W2SO5 in P4mm
functional: HSE
volume per atom: 19.2 Å³/atom

AuFe4Zr in F-43m, no. 216
functional: SCAN+rVV10
volume per atom: 13.7 Å³/atom

ScInS2 in R-3m, -1.5% biaxial strain in the (0001) plane
functional: HSE
volume per atom: 22.3 Å³/atom

Pd2PtMg3 in P4/mmm, no. 123
functional: MS-PBEl
volume per atom: 15.7 Å³/atom

Ag2CoSiO4 in I-42m
functional: r2SCAN+rVV10
volume per atom: 12.7 Å³/atom

CsCl-type PdLi, +3% biaxial strain in the (111) plane
functional: GGA-PBEsol
volume per atom: 13.2 Å³/atom
experiment: unstrained PdLi (Pm-3m): volume 13.19 Å³/atom (diffraction)

BaRaPd2O6 in P3m1
functional: r2SCAN+D3(BJ)
volume per atom: 15.2 Å³/atom

BaSrPb2O6 in I-42m
functional: r2SCAN50
volume per atom: 14.4 Å³/atom

AlAg2NaF6 in R-3, no. 148
functional: r²SCAN
volume per atom: 12.4 Å³/atom

PtPdBr6 in R-3, no. 148
functional: SOGGA
volume per atom: 23.8 Å³/atom

Sn5ZrN8 in R-3m, no. 166
functional: r²SCAN
volume per atom: 13.3 Å³/atom

orthorhombic perovskite NbKO3, -1.2% biaxial strain in the (001) plane
functional: revTPSS
volume per atom: 12.9 Å³/atom
experiment: unstrained NbKO3 (Amm2): volume 12.94 Å³/atom (diffraction)

SnGaAuS4 in I-4, no. 82
functional: PET-OMAD-S (machine-learned potential)
volume per atom: 22.9 Å³/atom

Li4HF3 in Pm-3m, no. 221
functional: r²SCAN
volume per atom: 8.0 Å³/atom

ReO3-type ZrCaF6
functional: HSE
volume per atom: 19.5 Å³/atom

double perovskite ScBa2SbO6
functional: PET-OMAD-S (machine-learned potential)
volume per atom: 13.8 Å³/atom

Pt2ZnSi2 in C2/m, no. 12
functional: r2SCAN+rVV10
volume per atom: 15.9 Å³/atom

RuV5 in Cmmm, no. 65
functional: HSE
volume per atom: 12.9 Å³/atom

CuPt2Ni in Pmmm, no. 47
functional: SevenNet-0 (machine-learned potential)
volume per atom: 13.7 Å³/atom

InGa3P3Sb in P3m1, +0.8% biaxial strain in the (11-20) plane
functional: r²SCAN
volume per atom: 23.9 Å³/atom

ordered InP0.2Sb0.8 in R3m, no. 160, +3% biaxial strain in the (0001) plane
functional: BLYP
volume per atom: 38.9 Å³/atom

MoZrN in P4/nmm, no. 129, -1% uniaxial strain along [110]
functional: GGA-PBEsol
volume per atom: 13.1 Å³/atom

TlSbS3 in Cmc21, no. 36
functional: r2SCAN+D3(BJ)
volume per atom: 24.3 Å³/atom

CuInTe2 in I-42d, -0.5% biaxial strain in the (110) plane
functional: HSE
volume per atom: 30.4 Å³/atom
experiment: unstrained CuInTe2 (I-42d): volume 29.33 Å³/atom (diffraction)

CuRuP in F-43m, no. 216
functional: HSE12
volume per atom: 13.2 Å³/atom

BiAuOTe in Cmme, no. 67
functional: GGA-PBEsol
volume per atom: 21.2 Å³/atom

W2Ti in I4/mmm, no. 139
functional: AM05
volume per atom: 15.4 Å³/atom

Pd3NiV8 in C2/m, no. 12
functional: r²SCAN
volume per atom: 13.3 Å³/atom

CdCuTeF in P4/nmm
functional: LAK
volume per atom: 19.2 Å³/atom

InCsI2 in R-3m, no. 166
functional: r²SCAN
volume per atom: 50.5 Å³/atom

ordered Cd0.75Zn0.25Te in P-4m2, no. 115
functional: MS1
volume per atom: 33.3 Å³/atom

LaBaTe2 in R-3m, no. 166
functional: HSE
volume per atom: 37.8 Å³/atom